| Compound | Space group | System | Theory | Remark | Result | experiment |
|---|---|---|---|---|---|---|
| rocksalt SmO | - | at p = 12 GPa | PBE | - | DOS near E_F (about ±0.2 eV) 3.175 states/eV per atom; mean Fermi speed 0.663 10⁵ m/s; near-E_F spin polarization 94.90 %; highest spin moment of any atom 5.454 μ_B | - |
| TiSSe | P-6m2 | - | PBE+D3(BJ) | doubtful | DOS near E_F (about ±0.2 eV) 0.355 states/eV per atom | - |
| TiCoIrAl | Pmmm, orthorhombic | - | PBE | - | DOS near E_F (about ±0.2 eV) 0.557 states/eV per atom; mean Fermi speed 3.577 10⁵ m/s | - |
| NbO₂ | I4₁/amd, tetragonal | -1.5% (001) biaxial strain | RPBE | - | DOS near E_F (about ±0.2 eV) 0.240 states/eV per atom; E_strained − E_unstrained 10.84 meV atom⁻¹; mean biaxial stress (tension positive) -10.35 GPa | - |
| ordered Fe₃Ge₀.₅Si₀.₅ | P4/mmm, tetragonal | -1% (001) biaxial strain | PBEsol | - | DOS near E_F (about ±0.2 eV) 0.825 states/eV per atom; near-E_F spin polarization -58.83 %; highest spin moment of any atom 2.098 μ_B; E_strained − E_unstrained 1.121 meV atom⁻¹; mean biaxial stress (tension positive) -1.678 GPa | - |
| Cu | - | - | PBE | - | DOS near E_F (about ±0.2 eV) 0.306 states/eV per atom; mean Fermi speed 10.88 10⁵ m/s; Hill-averaged shear modulus G_H 49.45 GPa; Young's modulus (Voigt–Reuss–Hill average) 132.5 GPa; C11 171.9 GPa; C12 120.7 GPa | shear modulus 46 GPa (99.90% pure), Young's modulus 129.8 GPa (fcc), C11 176 GPa (single crystal, 0 K), C12 121 GPa (single crystal, 300 K) |
| fcc Pb | - | - | LDA | - | DOS near E_F (about ±0.2 eV) 0.474 states/eV per atom; mean Fermi speed 14.82 10⁵ m/s; Drude ħω_p (rms average over x, y and z) 9.705 eV; ρ × λ (directional average) 7.906 10⁻¹⁶ Ω m² | plasma energy 7.36 eV (Drude fit by eye to infrared optical constants) |
| ZrN | Fm3̄m, cubic | lattice parameters set to TiN values | PBE | - | DOS near E_F (about ±0.2 eV) 0.255 states/eV per atom; mean Fermi speed 12.31 10⁵ m/s | - |